| crystal | space group | system | method | remark | result | measured |
|---|---|---|---|---|---|---|
| tetragonal Fe$_{5}$SiB$_{2}$ | I4/mcm, #140 | C$_{\mathrm{i}}$ | r2SCAN | - | binding energy of one added C atom -2.75 eV; volume that one added C atom takes up 4.1 Å³; change of the cell's net moment with one C atom added -1.69 μB | - |
| tetragonal Zr$_{3}$Sn$_{2}$(221) surface | P4/mbm, #127 | - | r2SCAN | - | work function 4.1 eV | - |
| orthorhombic Ca$_{3}$GeBr$_{2}$ | Immm, #71 | - | HSE06 | - | volume 30 Å³ per atom | - |
| L21 Co$_{2}$TiSi(111) surface | - | - | r2SCAN | - | surface energy 2.8 J/m² | - |
| orthorhombic SrPbO3 | Pnma | (100) surface | HSE06, as a correction to r²SCAN+rVV10 | about 1.3 eV less on a face of like energy | ionisation energy by HSE06 7.18 eV; electron affinity by HSE06 at the most stable face 5.75 eV | - |
| orthorhombic La$_{2}$ZnO$_{4}$ | Pnma, #62 | - | derived from HSE06, and from the study of doping limits (r²SCAN, against HSE06's band edges) | - | span between the two doping limits 2.36 eV | - |
| tetragonal Ba$_{3}$AlO$_{5}$(100) surface | I4/mcm, #140 | - | r2SCAN | - | surface energy 0.7 J/m² | - |
| TaTeS | P21/m | - | r2SCAN | - | formation energy -0.8 eV per atom | - |
| monoclinic Pd$_{8}$Cu$_{2}$In | C2/m, #12 | Be$_{\mathrm{i}}$ | r2SCAN | - | binding energy of one added Be atom 0.26 eV; volume that one added Be atom takes up 11.0 Å³; change of the cell's net moment with one Be atom added 0.00 μB | - |
| tetragonal Pt$_{2}$SeS | P$\bar{4}$m2, #115 | - | DD-r²SCANH with spin-orbit coupling | - | excess of the least direct gap over the band gap by DD-r2SCANH 0.00 eV | - |
| thortveitite-type zinc pyrovanadate | - | - | r2SCAN | - | volume 12 Å³ per atom | volume 12.71 Å³/atom (diffraction) |
| monoclinic Ba$_{2}$Cu$_{2}$S$_{3}$ | C2/m, #12 | - | r2SCAN | - | calculated band gap 0.8 eV | - |
| monoclinic Ba$_{3}$CaGe$_{2}$ | P2$_{1}$/m, #11 | - | r²SCAN+rVV10 | - | volume 35 Å³ per atom | - |
| Li4Zr3S8 | R-3m | - | HSE06 | - | calculated band gap 1.4 eV | - |
| orthorhombic LuPt$_{2}$Si | Pnma, #62 | - | r2SCAN | - | bulk modulus 170 GPa | - |
| rhombohedral MgMnTi$_{2}$O$_{6}$ | R3, #146 | - | r²SCAN+U+rVV10 | - | bulk modulus 181 GPa | - |
| Al2Hf5N3 | R-3m | (01-18) surface | r2SCAN | - | surface energy 1.9 J/m² | - |
| tetragonal Be$_{4}$Te$_{3}$Se | P$\bar{4}$m2, #115 | - | HSE06 | - | calculated least direct gap 2.60 eV | - |
| tetragonal SrWO$_{4}$ (strontium tungstate) | P4/nbm, #125 | - | r2SCAN | - | formation energy -2.8 eV per atom | SrWO4 (tetragonal, I41/a): formation enthalpy -1639.7 kJ/mol (298 K) |
| rhombohedral Sr$_{8}$Ca$_{18}$MgO$_{27}$ | R$\bar{3}$m, #166 | - | r2SCAN | - | density 3.95 g/cm³; energy above competing phases 44 meV/atom; cohesive energy 5.51 eV/atom | - |
| cubic BaSrCaMoO$_{6}$ | F$\bar{4}$3m, #216 | - | r2SCAN | - | density 5.27 g/cm³; energy above competing phases 37 meV/atom; cohesive energy 5.76 eV/atom | - |
| cubic PuPb$_{3}$ | Pm$\bar{3}$m, #221 | - | r2SCAN | - | volume 29 Å³ per atom | volume 27.79 Å³/atom (diffraction) |
| cubic CoIr$_{3}$ | Pm$\bar{3}$m, #221 | - | r2SCAN | - | magnetic moment 0.0 μB per atom | - |
| rhombohedral BaNb$_{2}$O$_{3}$(PO$_{4}$)$_{2}$ | R$\bar{3}$m, #166 | - | HSE06 | - | calculated least direct gap 3.51 eV | band gap 3.55 eV (powder, UV/Vis spectroscopy) |
| V2CrRe | Fm-3m | - | r2SCAN | - | formation energy -0.2 eV per atom | - |
| orthorhombic InAsTe$_{3}$(010) surface | Cmc2$_{1}$, #36 | - | r²SCAN+rVV10 | - | semilocal electron affinity 4.77 eV; semilocal ionisation energy 5.20 eV | - |
| orthorhombic Ga$_{2}$VO$_{4}$ | Imma, #74 | - | r2SCAN | - | bulk modulus 198 GPa | - |
| MgFe2Ti2Sn(PO4)6 | R3 | (10-14) surface | r²SCAN+U | may be polar | surface energy 0.6 J/m² | - |
| NiGeF6 | R-3 | - | HSE06 | - | calculated least direct gap 6.38 eV; calculated band gap with spin-orbit coupling 6.36 eV | - |
| orthorhombic HgGaSbTe | Pmn2$_{1}$, #31 | - | r²SCAN+rVV10 | - | formation energy -0.2 eV per atom | - |
| VGe2 | P6222 | - | PBEsol | - | magnetic moment 0.0 μB per atom | - |
| L12 YPd$_{3}$(111) surface | - | - | r2SCAN | - | adsorption energy of H by r2SCAN -0.89 eV; adsorption energy of S by r2SCAN -2.11 eV; adsorption energy of H less that of S by r2SCAN 1.21 eV | - |